DFT results

Formula, Symmetry, System, Theory, Remark, Result, lab value
VNbMoP3, R3, +0.8% biaxial strain in the (0001) plane, SevenNet-0 (machine-learned potential), -, volume per atom 14.9 Å³ per atom, -
NaCl-type BaTe, -, -1.5% biaxial strain in the (110) plane, rev-vdW-DF2, -, volume per atom 42.7 Å³ per atom, unstrained BaTe (Fm-3m): volume 42.62 Å³/atom (diffraction)
HfSiC2, P63mc, -, DFT (PBEsol), -, average electron effective mass 0.31 m_e, -
InMoO4F, C2/m, -3% uniaxial strain along [001], DFT (r2SCAN), without LO-TO splitting, highest-frequency Γ mode without LO–TO splitting 994 cm-1, -
Zn2Ge2P3Sb, C2, -1.2% uniaxial strain along [010], hybrid DFT (HSE06), -, volume per atom 21.9 Å³ per atom, -
PbSn4Te5, C2/m, -, DFT (r2SCAN), -, theoretical E_gap 0.29 eV, -
chalcopyrite InGaSb2, -, -, optB88-vdW, doubtful: it includes the strain energy of another functional's geometry, E_f -0.11 eV/atom, -
NiTa2S2O4, Cm, -, hybrid DFT (HSE06), -, E_f -1.91 eV/atom, -
Cu2GaZn3, P-4m2, -, hybrid DFT (HSE06), -, E_f 0.04 eV/atom, -
SrLuPt2Ga2, P-3m1, -, DFT (r2SCAN), -, theoretical E_gap 0.00 eV, -
Ni2CuGa, P4/mmm, -, AM05, -, E_f -0.32 eV/atom, -
Pt4Pd3Si, I4/mmm, -, hybrid DFT (HSE06), -, volume per atom 14.6 Å³ per atom, -
Li2PbGeS3Se, Cm, +1% biaxial strain in the (010) plane, PET-MAD-S 1.6 (machine-learned potential), -, volume per atom 22.1 Å³ per atom, -
Pt2CuZn5, I4/mmm, -, MACE-MPA-0 (machine-learned potential), -, lowest q = 0 optical phonon frequency ν_opt (minus sign if imaginary) 63.24 cm-1, -
Sr2AlO3H, I4mm, at 6 GPa, PET-OMat-S (machine-learned potential), -, volume per atom 12.5 Å³ per atom, -
WV2Ru5, Fmm2, -, DFT (r2SCAN), -, mean density of states in a window of roughly ±0.2 eV centred on EF 0.914 states/eV per atom, -
Cu2GaAlSe4, I-4, on the lattice of Cu2GaAlS4, ωB97X, -, theoretical direct band gap 7.068 eV, -
SrCuSeF, P4/nmm, -, hybrid DFT (HSE06), -, theoretical direct band gap 2.417 eV, "SrCuSeF (P4/nmm): band gap 2.8 eV (film, UV-vis-NIR optical transmission)"
Ti2S, P-3m1, -, DFT (PBEsol), -, bulk elastic modulus 132 GPa, -
Li7TaO6, R3, +2.4% uniaxial strain along [0001], r2SCAN50+SOC, -, theoretical E_gap 9.45 eV, -
Cr2Ir, Cmcm, -, PBEsol+SOC, -, mean density of states in a window of roughly ±0.2 eV centred on EF 1.214 states/eV per atom, -
NbCuCo4, F-43m, -, PET-OMat-S (machine-learned potential), without LO-TO splitting, highest-frequency Γ mode without LO–TO splitting 386 cm-1, -
Ba2PdPtH8, C2/m, -, RPA@r2SCAN, -, E_f -0.49 eV/atom, -
MgAl2TiO6, R3, "-3.6% uniaxial strain along [0001], other dimensions held", MACE-MPA-0 (machine-learned potential), -, lowest q = 0 optical phonon frequency ν_opt (minus sign if imaginary) 243.4 cm-1, -